Simulation summary

Formula; Space group; Theory; Calculated VBM–CBM gap [eV]; expt.
K6ZnS4; P63mc; DFT-HSE06; 3.00; -
NaCa2ScO4; Cm; DFT-HSE06; 5.22; -
PtSnS; Pca21; G0W0 with spin-orbit coupling; 1.04; -
NaGeTaO5; C2/c; DFT-HSE06; 5.16; -
As4O6; I-43m; DFT-HSE06; 4.35; As4O6 (phase not stated): band gap 4.0 eV
Ag2HgTiS4; I-4; r2SCAN+rVV10; 0.94; -
ordered Ge0.5Si0.5Cl2; Amm2; DFT-HSE06; 2.84; -
NaLaO2; R-3m; DFT-HSE06; 5.55; -
GaGeTe; P-3m1; DFT-HSE06; 1.26; -
Zn2P2Se6; P-31c; HSE06+D3; 2.36; -
PtP2H2; Pbca; DD-r2SCANH with spin-orbit coupling; 1.96; -
SnAs2S; Pmn21; DFT-HSE06; 0.85; -
Ba2ZnTeO6; R-3m; DFT-HSE06; 4.00; band gap 3.52 eV (12-layer polytype, powder, UV-visible absorption)
BeSiF6; R-3; DFT-HSE06; 11.27; -
CaNi2As2; I4/mmm; DFT-PBE; 0.00; band gap 0 eV (a metal, no gap)
BaRhH; P4/mmm; r2SCAN+rVV10; 0.00; -
ordered Mg0.25Hg0.5Zn0.25S; P-4m2; DFT-HSE06; 1.80; -
Rb2LiPO4; F-43m; DFT-r2SCAN; 5.03; -
TiO2; I4/mmm; DFT-r2SCAN; 2.09; TiO2 (anatase, I41/amd): band gap 3.2 eV (bulk)
Y6TeO12; R-3; DFT-r2SCAN; 3.69; -
RbTe; Pbam; DFT-HSE06; 1.61; -
Pb2YTaO6; Fm-3m; DFT-HSE06; 3.39; -
BaSrCaSeO6; F-43m; DFT-r2SCAN; 3.28; -
Na12MgTe3F8; I-43m; DFT-r2SCAN; 3.05; -